We ran PBEsol on cubic perovskite BaO₃Zr (+2% uniaxial strain along [001], other dimensions held) and found that its computed band gap is 3.07 eV. In experiments on unstrained BaO3Zr (perovskite, Pm-3m), the band gap is 5.0 eV (powder, optical spectroscopy).
When AsCdRb in P4/nmm (on the lattice of KCdAs) is calculated with GW (G₀W₀@HSE06), the computed band gap is 1.21 eV.
When Au₂GaInO₄ in Pmma is calculated with r2SCANh (remark: doubtful), the computed band gap is 0.85 eV.
We ran HSE06 on AlIn₅N₆ in P31m and found that its computed band gap is 1.33 eV.
We ran PBEsol on KLi2Bi in R-3m and found that its computed band gap is 0.18 eV.
We ran HSEsol on Ge₂Ti in I4/mmm (on the lattice of MoGe2) and found that its computed band gap is 0.00 eV. In experiments on unstrained Ge2Ti (Fddd), the band gap is 0 eV (metallic, no gap).
When AlCLaO in R-3m is calculated with HSE06, the computed band gap is 0.99 eV.
We ran optB88-vdW on Bi₂CaO₆Zr in R-3 and found that its computed band gap is 2.39 eV.
We ran r2SCANh+SOC on I₄In₂Sn in C2/m (at 2 GPa) and found that its computed band gap is 0.93 eV.
When Bi₂CuO₆Ru in R3 is calculated with HSE06 (remark: not the ground state; doubtful), the computed band gap is 1.04 eV.
When Au₄BaPt₂ in I4/mmm is calculated with SCAN, the computed band gap is 0.00 eV.
When Hf₃N₄Nb in Pmmm is calculated with PBEsol+DMFT, the computed band gap is 0.00 eV.